Formula & Space group & System & experimental value & Theory & Remark & V/N [Å^3/atom] \\
\hline
Zr4TiZn5 & P4/mmm & - & - & SevenNet-0 (machine-learned potential) & - & 18.1 \\
NdCu2GeP & I4mm & - & - & DFT-PBEsol & - & 16.0 \\
Cu2Al5 & R-3m & -1.6% biaxial strain in the (0001) plane & - & DFT-PBEsol & - & 14.3 \\
SbTe3 & Cmcm & - & - & rVV10 & - & 33.5 \\
Hg2Cd2S2SeTe & Amm2 & - & - & PET-OMat-S (machine-learned potential) & - & 29.9 \\
Zn5MgS4Se2 & P3m1 & at 1 GPa & - & PET-OMat-S (machine-learned potential) & - & 21.5 \\
TaNbW6 & P4/mmm & +3% biaxial strain in the (001) plane & - & DFT-PBEsol & - & 16.7 \\
BiCu2YO2Se2 & Cmm2 & at 15 GPa & - & DFT-r2SCAN & - & 14.8 \\
TaV5O12 & C2/m & - & - & DFT-PBEsol & - & 10.1 \\
B2 AlPd & - & +0.8% biaxial strain in the (001) plane & - & DFT (LDA) & doubtful: the k-mesh, or the interpolation on it, may be too coarse & 13.8 \\
GaPt2Sc & Cmcm & - & - & DFT-HSE06 & - & 16.5 \\
C8H6N2O2S4 & P-1 & at 1.5 GPa & C8H6N2O2S4 (P-1) at ambient pressure: volume = 12.81 Å³/atom (298 K, diffraction) & SevenNet-l3i5+D3(BJ) (machine-learned potential) & - & 11.1 \\
MnTbSb2 & P4/nmm & +1.2% biaxial strain in the (001) plane & - & DFT-PBEsol & - & 22.6 \\
NiPtSr2O6 & R-3 & - & - & DFT-PBEsol & - & 11.6 \\
Sn4Ge4SeSTe6 & Pm & +1% biaxial strain in the (001) plane & - & DFT-HSE06 & - & 28.7 \\
Sr4GeSeBr2 & P2/m & - & - & PET-OMAD-S (machine-learned potential) & - & 32.4 \\
ThSi2-type yttrium disilicide & I41/amd & +3.6% biaxial strain in the (001) plane & unstrained YSi2 (P6/mmm): volume = 17.53 Å³/atom (diffraction) & DFT-r2SCAN & - & 19.3 \\
Ba2BiBr & R-3m & -2% biaxial strain in the (0001) plane & - & PET-OMat-S (machine-learned potential) & - & 44.1 \\
Sn2InPd3 & P-6m2 & - & - & DFT-PBEsol & - & 20.0 \\
Mo2TaN3 & R32 & - & - & DFT-r2SCAN & - & 10.3 \\
Bi2Ba5OTe & P4/mmm & - & - & DFT-HSE06 & - & 39.3 \\
Al3CoTi2 & P63/mmc & - & - & GAM & - & 14.6 \\
Ir4ErMg & F-43m & - & - & AM05+U & - & 16.7 \\
Zr5Hf2C3N4 & R3m & at 8 GPa & - & DFT-PBEsol & - & 11.7 \\